NaBiS2 (sodium bismuth sulfide) (I4_1/amd, No. 141) by HSE06@PBE => calculated lowest direct bandgap 1.245 eV; vs expt.: NaBiS2 (alloy, Fm-3m): band gap = 1.4 eV (nanostructure, optical absorption)
CuPt-ordered In0.5Al0.5P, at a pressure of 1 GPa by GW (G0W0@PBEsol) => calculated lowest direct bandgap 2.417 eV; vs expt.: In0.5Al0.5P (alloy, F-43m): smallest direct gap = 2.61 eV (film, 6e+17 carriers per cm³, p-type cladding layer in laser structure, photoreflectance)